Calculated properties

When Si3N4 (P63/m) at ambient pressure is measured, the volume is 10.39 Å³/atom (200 K, diffraction).
Q: What does MACE-MPA-0 (machine-learned potential) give for beta-silicon nitride (at 2.5 GPa)?
A: The cell volume per atom is 10.5 Å³ per atom.

Task: estimate the PET-MAD-S 1.6 (machine-learned potential) result for TaBGe$_2$ in R3m, No. 160.
Answer: cell volume per atom 15.2 Å³ per atom

Experimentally, LaAlO3 (Pm-3m) has a volume of 11.11 Å³/atom (diffraction).
Task: estimate the GGA-PBEsol result for LaAlO3 in I4/mcm.
Answer: cell volume per atom 10.8 Å³ per atom

Task: estimate the PBE+D3(BJ) result for gallium(II) sulfide in P6$_3$/mmc, No. 194 (started as NiAs type).
Answer: cell volume per atom 17.8 Å³ per atom

Experimentally, unstrained GaP (F-43m) has a volume of 20.24 Å³/atom (diffraction).
Task: estimate the GFN1-xTB (tight binding) result for wurtzite GaP in P63mc (+0.5% uniaxial strain along [11-20]).
Answer: cell volume per atom 22.6 Å³ per atom

Measurements on GaN (P63mc) find a volume of 11.52 Å³/atom (diffraction).
Task: estimate the PET-MAD-S 1.6 (machine-learned potential) result for wurtzite GaN in P63mc.
Answer: cell volume per atom 11.4 Å³ per atom

Task: estimate the MACE-MPA-0+D3(BJ) (machine-learned potential) result for In$_3$GaN$_4$ in P6$_3$mc, No. 186.
Answer: cell volume per atom 14.6 Å³ per atom

Task: estimate the TPSS result for CuAu-ordered AlGaN2 in P-4m2.
Answer: cell volume per atom 11.1 Å³ per atom

Task: estimate the TPSS result for zinc blende aluminium phosphide (-1.2% biaxial strain in the (110) plane).
Answer: cell volume per atom 20.4 Å³ per atom

Q: What does SevenNet-l3i5 (machine-learned potential) give for BaPbZr$_2$O$_6$ in Amm2, No. 38?
A: The cell volume per atom is 15.3 Å³ per atom.

Q: What does SevenNet-0 (machine-learned potential) give for GeSi$_3$O$_8$ in P-4m2, No. 115 (at 3 GPa)?
A: The cell volume per atom is 17.8 Å³ per atom.

In the lab, unstrained NaAgO (I-4m2) shows a volume of 17.37 Å³/atom (diffraction).
Q: What does PET-MAD-S 1.6 (machine-learned potential) give for NaAgO in F-43m, No. 216 (+1% biaxial strain in the (001) plane)?
A: The cell volume per atom is 14.9 Å³ per atom.

Q: What does GGA-PBEsol give for CaCu$_5$ in P6/mmm, No. 191?
A: The cell volume per atom is 14.6 Å³ per atom.

In experiments on Pd (Fm-3m), the volume is 14.75 Å³/atom (diffraction).
Task: estimate the GGA-PBEsol result for fcc palladium.
Answer: cell volume per atom 14.6 Å³ per atom

Experiment gives TiNiSi (Pnma) a volume of 13.19 Å³/atom (diffraction).
Task: estimate the GGA-PBEsol result for half-Heusler TiNiSi.
Answer: cell volume per atom 14.0 Å³ per atom

As measured, LaC2 (I4/mmm) has a volume of 16.95 Å³/atom (diffraction).
Q: What does GGA-PBEsol give for tetragonal lanthanum dicarbide in I4/mmm, No. 139?
A: The cell volume per atom is 16.5 Å³ per atom.